- Cu2SnGeO6 [R3, No. 146], 4 GPa: DFT (PBEsol) V/N 10.3 Å3/atom
- Ni [Fm-3m]: DFT (LDA) V/N 10.0 Å3/atom [experimental value: volume 10.94 Å³/atom (293 K, diffraction)]
- Mo2S2SeTe [P3m1, No. 156]: rev-vdW-DF2 V/N 20.3 Å3/atom
- NaTaN2 [R-3m, No. 166], under biaxial strain of +4.5% in the (0001) plane: DFT (r2SCAN) V/N 12.8 Å3/atom
- HfZr2VO8 [Amm2]: DFT (r2SCAN) V/N 10.8 Å3/atom
- Mn2OS [P21/m, No. 11], under biaxial strain of -1.6% in the (100) plane: SevenNet-l3i5 (machine-learned potential) (remark: doubtful: it relaxed to a cell whose proportions differ from the given one's by over 8%) V/N 15.5 Å3/atom
- Li6PBi [P-6m2, No. 187], under biaxial strain of +0.75% in the (0001) plane: DFT (PBEsol) V/N 18.1 Å3/atom
- 24R-SiC [R3m]: PET-MAD-S 1.6 (machine-learned potential) V/N 10.3 Å3/atom [experimental value: volume 10.37 Å³/atom (24-layer polytype, diffraction)]
- zinc-blende aluminum arsenide, -1.5% strain applied along the [111] axis: DFT (PBE) V/N 23.4 Å3/atom [experimental value: unstrained AlAs (F-43m): volume 22.67 Å³/atom (diffraction)]
- In4SbAs3 [P-43m]: PW91 V/N 30.9 Å3/atom
- MgCdZn2O4 [R3m]: MACE-MPA-0+D3(BJ) (machine-learned potential) V/N 13.1 Å3/atom
- In2Ga2SeTe3 [Fmm2, No. 42]: MACE-MPA-0 (machine-learned potential) V/N 30.5 Å3/atom
- BePbAs2 [R3m, No. 160], -2.4% strain applied along the [11-20] axis: PET-OMAD-S (machine-learned potential) V/N 22.7 Å3/atom
- Au3In4Sn2 [P-3m1, No. 164], ordered, space group P-3m1, 67% unlike pairs: DFT (PBEsol) V/N 23.8 Å3/atom
- Pb2HfSnO6 [P4/mmm]: DFT (PBE) V/N 14.4 Å3/atom
- barium manganite (BaMnO3) [P63mc, No. 186]: DFT (PBEsol) (remark: not the ground state) V/N 13.5 Å3/atom [experimental value: BaMnO3 (P63/mmc): volume 13.03 Å³/atom (diffraction)]
- HfMoN2 [P-6m2, No. 187], under biaxial strain of -4.5% in the (0001) plane: PET-OMAD-S (machine-learned potential) V/N 11.5 Å3/atom
- TaMoSe3Te [P3m1]: rVV10 V/N 23.3 Å3/atom
- MgZn5As4 [P-42m, No. 111]: PET-OMat-S (machine-learned potential) V/N 21.7 Å3/atom
- Ga4AsSb3 [P-43m, No. 215]: PET-OMat-S (machine-learned potential) V/N 28.4 Å3/atom
- Hg3Zn3S5Se [P3m1, No. 156], under biaxial strain of +2% in the (0001) plane: Stillinger-Weber (force field) V/N 23.3 Å3/atom
- Na2CdSnSe4 [C2/m, No. 12], under biaxial strain of -1.5% in the (010) plane: DFT (PBEsol) V/N 23.2 Å3/atom
- KLaTi2O6 [P4/mmm, No. 123]: PET-OMAD-S (machine-learned potential) V/N 11.9 Å3/atom
- NaAgO [F-43m, No. 216], under biaxial strain of -1% in the (001) plane: DFT (PBEsol) V/N 14.3 Å3/atom [experimental value: unstrained NaAgO (I-4m2): volume 17.37 Å³/atom (diffraction)]